W3IrC2 [P-6m2] | r²SCAN | formation enthalpy: -0.17 eV per atom
ScGaHfSe4 [P21/m] | r2SCAN+rVV10 | G: 22 GPa | modulus of elasticity in tension: 54 GPa
MgPt$_{5}$Si [P4/mmm, tetragonal], (1 1 2) surface, slab: large | RPBE | ΔE_H (RPBE): -0.52 eV
LuV$_{2}$O$_{6}$ [P$\bar{1}$, triclinic] | r2SCAN+U (on a learned potential's structures, which DFT didn't relax again where its forces were small, with any size correction from that potential's own relaxations) (remark: here with no correction for the supercell's size) | E$_{m}$ (O vacancy, 3D): 1.40 eV
ErNiSn [P6$_{3}$mc, hexagonal], compare: structure | LDA (remark: 4f levels left out) | V$_{LDA}$: 18.87 Å3/atom | E$_{form}$ calculated within the LDA: -0.685 eV per atom [observed: ErNiSn (Pnma): volume 19.88 Å³/atom (diffraction)]
Ca$_{3}$GaN$_{3}$ [P6$_{3}$/m, hexagonal] | r2SCAN, with faces that a learned potential relaxed and DFT didn't | E$_{form}$ of a 5 nm particle from MLFF-relaxed slabs not re-relaxed in DFT: -0.820 eV per atom
Ag$_{3}$F$_{2}$ [Im$\bar{3}$m, cubic] | HSE | computed electronic band gap: 0.00 eV
orthorhombic terbium cobaltate | r2SCAN+U | theoretical density: 8.58 g cm⁻³
wurtzite zinc monosulfide | r²SCAN | V/N: 19.6 Å3/atom [observed: volume 19.81 Å³/atom (diffraction)]
Pd$_{3}$Ag$_{2}$Au$_{4}$ [P31m, trigonal], (11$\bar{2}$1) surface | r²SCAN | surface energy σ: 1.09 J m⁻²
Sc2Zr3Ir3Cu2Sn2Sb3 [R3m] | r2SCANh | computed minimum direct band gap: 1.69 eV | theoretical density: 9.01 g cm⁻³
DyPdIn [P-62m] | r²SCAN | bulk modulus: 96 GPa